r2SCAN+U+rVV10 run on Cs2NiPdCl6 [No. 123] finished: volume = 24.4 Å³ per atom
r2SCAN meta-GGA run on Ti2Bi [No. 139], no spin finished: volume = 20.4 Å³ per atom
r2SCAN meta-GGA run on Ruddlesden-Popper K3Cu2F7 finished: volume = 14.2 Å³ per atom; vs experimental value: volume 14.77 Å³/atom (diffraction)
HSE06+D3 run on tetragonal BiOCl finished: volume = 18.0 Å³ per atom; vs experimental value: volume 18.59 Å³/atom (diffraction)
r2SCAN+rVV10 run on Li2Zr6Ru3Cl6 [No. 148] finished: volume = 19.9 Å³ per atom
r2SCAN meta-GGA run on LiSr2AlSi2 [No. 72] finished: volume = 23.9 Å³ per atom
r2SCAN+rVV10 run on Be2(BO3)(OH)·H2O [No. 1] finished: volume = 8.1 Å³ per atom
r2SCAN meta-GGA run on Cs2IrCl6 [No. 139] finished: volume = 30.6 Å³ per atom
r2SCAN+U run on LaYMn2O6 [No. 146] finished: volume = 11.8 Å³ per atom
DFT (PBE) run on HfVCoAl [No. 216] finished: volume = 15.1 Å³ per atom
DFT (PBE) run on CsLi5S3 [No. 12] finished: volume = 20.8 Å³ per atom
r2SCAN+U run on MnTaO3F [No. 76] finished: volume = 12.2 Å³ per atom
DFT (PBE) run on Gd2Ir3Ga [No. 166] finished: volume = 18.4 Å³ per atom
r2SCAN meta-GGA run on Mn3Cr2Se6 [No. 148] finished: volume = 20.1 Å³ per atom
r2SCAN+rVV10 run on CdMn3S4 [Pmn21] finished: volume = 22.1 Å³ per atom
r2SCAN meta-GGA run on LiMnGa4 [No. 131] finished: volume = 15.9 Å³ per atom
r2SCAN meta-GGA run on Au2MnAl [No. 225] finished: volume = 16.1 Å³ per atom
r2SCAN meta-GGA run on Sr2IrH5 [I4mm] finished: volume = 13.9 Å³ per atom
r2SCAN meta-GGA run on La2HgBi4 [No. 115] finished: volume = 32.4 Å³ per atom
r2SCAN meta-GGA run on Mg4Ir5Ga3 [No. 119] finished: volume = 14.6 Å³ per atom
r2SCAN meta-GGA run on Cs2AgRhCl6 [No. 225] finished: volume = 26.4 Å³ per atom
r2SCAN meta-GGA run on bcc TeF6 [No. 229] finished: volume = 19.1 Å³ per atom
r2SCAN+rVV10 run on Tl2PdSnSe4 [No. 140] finished: volume = 27.0 Å³ per atom
r2SCAN meta-GGA run on ScZrTaB6 [No. 187] finished: volume = 9.7 Å³ per atom